DFT results

| Formula | Space group | Case | Method | Remark | Result | measured |
|---|---|---|---|---|---|---|
| tetragonal K2AgBr5 | #107 | - | HSE | - | volume 34.0 Å³/atom | - |
| tetragonal Ba2MnZn2As2O2 | #139 | neutral Ba on the Mn site (Ba_Mn), supercell of 36 atoms | r²SCAN | - | density of states within about 0.4 eV of the Fermi level 0.098 states/eV per atom; spin polarisation near the Fermi level -47.52 %; net spin moment of the cell 13.65 μB; largest spin moment on one atom 3.839 μB | - |
| orthorhombic NaAlF4 | #63 | (110)-oriented surface, 10.6-Å-thick slab | vdW-DF2 | - | electron affinity 2.59 eV | - |
| L12-ordered Au3Cu | - | (311)-oriented surface, 3.6-Å-thick slab | GGA-PBEsol | - | mean distance to the nearest neighbour 2.643 Å; distance between the film's outermost nuclei 4.264 Å; shortest distance between two atoms 2.629 Å | - |
| orthorhombic ZrTa2C | #65 | - | MGGAC | - | theoretical band gap 0.00 eV | - |
| Ti4Ag3 | I4/mmm | - | MS0 | - | density of states within about 0.4 eV of the Fermi level 0.590 states/eV per atom | - |
| monoclinic Hf4CN3 | #12 | neutral N-site vacancy (V_N) (site 1 of 4), supercell of 48 atoms | HISS | - | density of states within about 0.4 eV of the Fermi level 0.225 states/eV per atom | - |
| tetragonal Nb5Te4 | #87 | - | WC | - | density of states within about 0.4 eV of the Fermi level 0.649 states/eV per atom | - |
| rhombohedral Na4AgCl5 | #166 | (11-20)-oriented surface, 5.9-Å-thick slab | r²SCAN | - | ionization energy 5.20 eV | - |
| Co4Pt4Ni | I4/mmm | - | r²SCAN | - | density of states within about 0.4 eV of the Fermi level 0.880 states/eV per atom; spin polarisation near the Fermi level -53.65 %; largest spin moment on one atom 2.026 μB | - |
| hexagonal MnO | #189 | - | HSE | - | net magnetic moment 2.50 μB/atom | - |
| monoclinic ordered Cd0.25Zn0.75O | #6 | - | HSE | - | theoretical widest gap near the Fermi level 1.878 eV; theoretical gap between filled and empty levels 1.878 eV | Cd0.25Zn0.75O (alloy, P63mc): band gap = 2.46 eV (film, near-band-edge luminescence) |
| monoclinic Hf4SnS10 | #12 | atomically thin sheet, 2 ML | rev-vdW-DF2 | - | hole mass (harmonic mean over directions) 0.339 m_e | - |
| monoclinic SrPb2Te3 | #12 | - | r²SCAN | doubtful | mean electron effective mass 0.17 m_e | - |
| Hg3SeTe2 | Imm2 | Zn substituting for Hg (next to 2 Se and 2 Te), 1 in 15 | SevenNet-l3i5 (machine-learned potential) | - | substitution energy -0.61 eV | - |
| hexagonal BaAgBi | #194 | substitutional P impurity at the Bi site (P_Bi), substitution level 1/8 | r²SCAN | - | lattice constant a 4.922 Å; lattice constant c 9.316 Å; mean distance from the doped site to its 3 nearest neighbours 2.580 Å; change in volume per atom -2.618 % | - |
| 1T-SiTe2 | P-3m1 | Se substituting for Si, 11.1% Se | r2SCAN+D3(BJ) | - | lattice constant a 3.807 Å; lattice constant c 6.710 Å; mean distance from the doped site to its 6 nearest neighbours 2.846 Å; change in volume per atom 1.056 % | - |
| tetragonal LaMnFeSi2 | #119 | (100)-oriented surface, 7.9-Å-thick slab | WC | - | net magnetic moment 0.85 μB/atom | - |
| tetragonal Hf3Au5 | #123 | - | TM | doubtful: it includes the strain energy of another functional's geometry | formation energy -0.50 eV/atom | - |
| monoclinic CuGe2As3 | #9 | (010)-oriented surface, 17.8-Å-thick slab | GGA-PBEsol | doubtful | work function 4.63 eV | - |
| orthorhombic Sc2Mn3Cd4 | #69 | - | r²SCAN | - | density 6.681 g/cm³; mean distance to the nearest neighbour 2.808 Å; lattice constant a 5.258 Å; lattice constant b 9.491 Å; lattice constant c 14.03 Å; mean distance from Cd to its 13 nearest neighbours 3.124 Å | - |
| hexagonal SrIn2N2 | #194 | neutral Sr-site vacancy (V_Sr), 40-atom supercell, elemental reference states | r2SCAN+D3(BJ) | doubtful | formation energy 5.32 eV | - |
| wolframite-type InNbO4 | - | substitutional Cr impurity at the In site (Cr_In), substitution level 1/4 | r²SCAN | - | net spin moment of the cell 3 μB; largest spin moment on one atom 2.590 μB | - |
| In4GaAl2As7 | Cm | Si substituting for As (site 3 of 7), 1 in 21 | HSE | doubtful: it includes the strain energy of another functional's geometry | substitution energy 2.23 eV | - |
| cubic Yb4As3 | #220 | neutral Yb-site vacancy (V_Yb), As-rich limit, 28-atom supercell | GGA-PBEsol | - | formation energy 1.88 eV | - |
| trigonal YAlSi2 | #164 | (10-11)-oriented surface, 10.1-Å-thick slab | GGA-PBEsol | - | work function 4.22 eV | - |
| hexagonal Zr2TiAl3 | #194 | (10-10)-oriented surface, 4.7-Å-thick slab | BEEF-vdW | - | density of states within about 0.2 eV of the Fermi level 1.256 states/eV per atom | - |
| trigonal ordered TaW0.5Mo2.5N4 | #156 | - | r²SCAN | - | formation energy -0.59 eV/atom | - |
| monoclinic Sc4In2AlN7 | #12 | - | r²SCAN | - | lattice constant a 13.87 Å; lattice constant b 3.169 Å; lattice constant c 7.767 Å | - |
| tetragonal Mg2HfZn3 | #123 | - | r2SCAN+D3(BJ)-ATM+SOC | doubtful: it includes the strain energy of another functional's geometry | formation energy -0.14 eV/atom | - |
| rhombohedral Sc3S2 | #166 | - | MACE-MPA-0 (machine-learned potential) | without LO-TO splitting | highest zone-center phonon frequency 309 cm-1 | - |
| perovskite CsCaH3 | Pm-3m | - | r²SCAN | - | hole mass (harmonic mean over directions) 0.934 m_e; shear modulus (Hill average) 20.78 GPa; Young's modulus (Hill average) 48.82 GPa; elastic constant C11 52.33 GPa; elastic constant C12 11.33 GPa; elastic constant C44 20.97 GPa | - |